Computed values

## orthorhombic LaNi$_2$Zn$_{10}$ (#69)
r²SCAN results
volume per atom: 15.1 Å^3/atom

## orthorhombic TaGa$_3$ (#44)
r²SCAN results
volume per atom: 16.2 Å^3/atom
lab value: TaGa3 (I4/mmm): volume = 16.05 Å³/atom (diffraction)

## orthorhombic Cs$_2$SrCl$_4$ (#55)
r2SCAN+rVV10 results
volume per atom: 36.9 Å^3/atom

## tetragonal Ni$_{12}$AlSb$_3$ (#123)
r²SCAN results
volume per atom: 12.2 Å^3/atom

## monoclinic SrAu$_2$Ga$_3$ (#12)
r²SCAN results
volume per atom: 21.4 Å^3/atom

## Sr4Ag3Zn (Pmm2)
r²SCAN results
volume per atom: 31.6 Å^3/atom

## tetragonal TaNb$_2$Fe$_5$B$_2$ (#127)
r²SCAN results
volume per atom: 11.5 Å^3/atom

## orthorhombic La$_4$C$_2$F$_5$ (#71)
r²SCAN results
volume per atom: 18.6 Å^3/atom